Simulation summary

trigonal RbNaHgF₆ (No. 149); PET-MAD-S 1.6 (machine-learned potential); volume 19.5 Å³/atom
tetragonal RhPd₈ (No. 139); PET-OMat-S (machine-learned potential); volume 15.2 Å³/atom
orthorhombic HfGa₂ (No. 65); PET-OMat-S (machine-learned potential); volume 17.7 Å³/atom; vs experimental value: HfGa2 (I41/amd): volume 17.36 Å³/atom (diffraction)
orthorhombic FeZn₂Al₄Ga₂ (No. 38); DFT (PBEsol); volume 14.8 Å³/atom
monoclinic In₂BiSbO₄ (No. 10); DFT (PBEsol); volume 16.2 Å³/atom
tetragonal Zr₂NbRh (No. 123); r2SCAN meta-GGA; volume 18.9 Å³/atom
orthorhombic Ni₃SnSe₄ (No. 38); DFT (PBEsol) (remark: doubtful: it relaxed to a cell whose proportions differ from the given one's by over 8%); volume 20.2 Å³/atom
Zr2NbTe6 (C2/m); rVV10; volume 30.9 Å³/atom